When LiBaF3 (Pm-3m) (+3% shear strain between [110] and [001]) is calculated with HSE06@PBE, the theoretical smallest direct gap is 8.825 eV. As measured, unstrained LiBaF3 (Pm-3m) has an optical gap of 10.08 eV (single crystal, VUV absorption edge).
We ran LDA on In3Ga5Se6S2 (P3m1) (+2% biaxial strain in the (0001) plane) and found that its theoretical smallest direct gap is 0.224 eV.
When ordered Cs0.75Rb0.25Cl (Cmmm) (+2% biaxial strain in the (001) plane) is calculated with HSE06@PBE, the theoretical smallest direct gap is 6.024 eV.
We ran HSE06@PBE on edgarbaileyite (Hg6Si2O7) (-1% biaxial strain in the (010) plane) and found that its theoretical smallest direct gap is 2.797 eV.
When LaYAl2O6 (I-42m) (-1.2% uniaxial strain along [100]) is calculated with PBEsol, the theoretical smallest direct gap is 3.536 eV.
We ran HSE06 on KLaTi2O6 (P4/mmm) (+2.4% biaxial strain in the (001) plane, other dimensions held) and found that its theoretical smallest direct gap is 3.420 eV.
We ran HSE06 on Li2ScAlO4 (P-3m1) and found that its theoretical smallest direct gap is 5.000 eV.
We ran PBE on Ba2Zn3O5 (Immm) (at 4 GPa) and found that its theoretical smallest direct gap is 1.304 eV.